Computed values

At the r²SCAN level, PtAu$_{3}$ (space group P6$_{3}$/mmc) shows a calculated energy gap of 0.00 eV.

According to r2SCAN, from the optical spectrum, BaLaPd$_{2}$O$_{4}$ (space group P4/mmm) has a Drude plasma frequency of 3.61 eV.

According to HSE, CoSbTe (space group P2$_{1}$3) has a calculated energy gap of 0.85 eV.

According to r2SCAN0, Cs$_{2}$PbF$_{6}$ (space group P$\bar{3}$m1) has a calculated energy gap of 7.28 eV.

At the a learned potential, quasi-harmonic to first order, on a structure that the potential relaxed and DFT didn't level, SrIr$_{2}$O$_{4}$ (space group Pnma) shows a thermal expansion coefficient along the c axis at room temperature from a machine-learned potential of 4.1 10⁻⁶/K.

At the r²SCAN level, monoclinic WO3 (space group P21/c) shows an ε$_{s}$ of 86.7. In the lab, WO3 (P21/c) shows a static permittivity of 300.

At the r²SCAN level, silver metaniobate (space group R3c) shows an ε$_{elec}$ from r2SCAN of 6.06.

At the a learned potential, harmonic, on a structure that the potential relaxed and DFT didn't level, CdBeAuInTe4 (space group I-4) shows an E$_{ZP}$ (ML potential) of 27.3 meV atom⁻¹.

At the r2SCAN+U level, copper oxoselenite (space group C2/m) shows a maximum zone-center phonon frequency without the nonanalytic correction of 831 cm⁻¹. Experimentally, Cu2O(SeO3) (cubic P2_13, P213) has a highest zone-centre phonon of 831 cm⁻¹ (single crystal, 20 K, IR reflectance).

At the GGA-PBEsol level, LiNiH3 (space group Pm-3m) shows a density of 3.45 g/cm^3, a formation energy with respect to competing phases of -19 meV atom⁻¹ and a total density of states (TDOS) at E$_{F}$ of 0.14 per eV per atom.

At the r²SCAN level, the (10$\bar{1}$7) facet of Ti$_{4}$SiN$_{3}$ (space group R$\bar{3}$m) shows a surface energy γ of 1.85 J m⁻².

At the r²SCAN level, the (20-21) surface of hexagonal diamond Si (space group P63/mmc) shows a surface energy γ of 1.43 J m⁻². Experiment gives Si (Fd-3m) a surface energy of 1.23 J/m² ({111} implied).

At the r2SCAN+rVV10 level, InSbSeS$_{2}$ (space group Pnma) shows a density of 5.09 g/cm^3, a formation energy with respect to competing phases of 0 meV atom⁻¹ and a cohesive energy of the solid of 3.38 eV atom⁻¹.

According to HSE06+D3, In$_{2}$GaAsSe$_{3}$ (space group P3m1) has a net magnetic moment μ of 0.00 μB per atom.

At the r2SCAN+U level, Li$_{3}$MoO$_{4}$ (space group Pc) shows a net magnetic moment μ of 0.12 μB per atom.

According to r2SCAN+rVV10, the (0001) surface of Bi6CdTe4 (space group P3m1) has a surface energy γ of 0.19 J m⁻².

At the r²SCAN level, bismuth(III) fluoride (space group R$\bar{3}$c) shows an electron DOS mass of 1.57 m_0, a density of states effective mass of holes m$_{dh}$ of 0.30 m_0, a minimum CB to CB+1 separation ΔE$_{min}$ around the CBM of 0.00 eV, a smallest principal value of the conduction-band effective mass tensor of 0.59 m_0, a largest principal value of the conduction-band effective mass tensor of 0.66 m_0 and a magnitude of the exchange splitting of the conduction band edge of 0.00 eV.

At the HSE06+D3 level, Cu2VTe2 (space group P-3m1) shows a net magnetic moment μ of 0.00 μB per atom.

At the r2SCAN+rVV10 level, Ca$_{4}$CoHf$_{5}$Ti$_{5}$TaO$_{28}$ (space group P1) shows a formation energy from the elements of -3.46 eV atom⁻¹.

According to r²SCAN, Li$_{3}$CuS$_{8}$ (space group R$\bar{3}$) has a density of 2.70 g/cm^3, a formation energy with respect to competing phases of 132 meV atom⁻¹, a cohesive energy of the solid of 3.16 eV atom⁻¹ and a total density of states (TDOS) at E$_{F}$ of 0.57 per eV per atom.

According to r²SCAN, half-Heusler NbCoSb has an average volume per atom of 17.5 Å³/atom.

According to r²SCAN, RuRhAl$_{4}$ (space group P4/mmm) has a density of 6.24 g/cm^3, a formation energy with respect to competing phases of 39 meV atom⁻¹, a cohesive energy of the solid of 5.14 eV atom⁻¹ and a total density of states (TDOS) at E$_{F}$ of 0.30 per eV per atom.

According to HSE, Ba$_{2}$ZnTeO$_{6}$ (space group Fm$\bar{3}$m) has a formation energy from the elements of -2.03 eV atom⁻¹.

According to r2SCAN+rVV10, Sc4HO2 (space group P-42m) has a rigidity modulus of 38 GPa and an elastic modulus of 101 GPa.

According to r²SCAN, Cs$_{4}$NiPdBiP$_{3}$ (space group Amm2) has a rigidity modulus of 9 GPa and an elastic modulus of 22 GPa.

According to r2SCAN+U, Cu2PtO3 (space group Cccm) has a formation energy from the elements of -0.77 eV atom⁻¹.

At the r2SCAN+rVV10 level, the (111) facet of ordered ScGa$_{0.5}$Al$_{0.5}$ (space group Fm$\bar{3}$m) shows a vacuum work function of 3.88 eV.

At the r2SCAN+D4 level, AsP (space group P6$_{3}$mc) shows a formation energy from the elements of 0.06 eV atom⁻¹.

According to r²SCAN, Gd$_{3}$Y$_{13}$O$_{24}$ (space group P1) (remark: the magnetic order is undecided) has a net magnetic moment μ of 0.17 μB per atom.

According to r2SCAN's bands with HSE06's correction to the gap (with spin-orbit coupling), Te$_{3}$S (space group P3$_{1}$21) (temperature: 300, carriers: electrons, doping: 19) has a calculated band gap in the presence of spin-orbit coupling of 1.04 eV.

According to r²SCAN, 27R-carborundum has a r2SCAN phonon thermal conductivity in the a direction at room temperature from Boltzmann transport theory of 398.86 W/m-K, a r2SCAN lattice thermal conductivity κ$_{L}$ in the b direction at room temperature from the phonon Boltzmann equation of 398.86 W/m-K, a phonon thermal conductivity along the c axis at room temperature from r2SCAN Boltzmann transport calculations of 302.85 W/m-K, a phonon MFP at 50% of cumulative κ$_{L}$ at room temperature from the Boltzmann transport equation with r2SCAN of 658.3 nm, an isotope-pure κ$_{ph}$ at room temperature, averaged over directions (BTE, r2SCAN) of 413.94 W/m-K and a Γ$_{4ph}$/Γ$_{total}$ of heat-carrying phonons at room temperature (r2SCAN, BTE) of 1.2 %. In the lab, SiC (6H, P63mc) shows a thermal conductivity of 4.9 W/(cm K) (in the basal plane, 298 K) and a thermal conductivity of 273 W/(m K) (single crystal, along c, 300 K, semi-insulating).

According to Boltzmann equation in r2SCAN, BaW6O12 (space group R-3) (temperature: 300) has an avg. lattice thermal conductivity (LTC) at room temperature with the r2SCAN meta-GGA of 4 W/m-K, a smallest principal value of the lattice thermal conductivity tensor at room temperature from the Boltzmann transport equation with r²SCAN of 3.54 W/m-K, a κ$_{L}$ anisotropy (max/min) at room temperature from the r²SCAN phonon BTE of 1.42, a r2SCAN BTE mode-averaged phonon linewidth normalized by frequency at room temperature of 1.30 % and a Wigner coherence term as a fraction of the total lattice thermal conductivity at room temperature (r2SCAN, Boltzmann transport) of 4.50 %.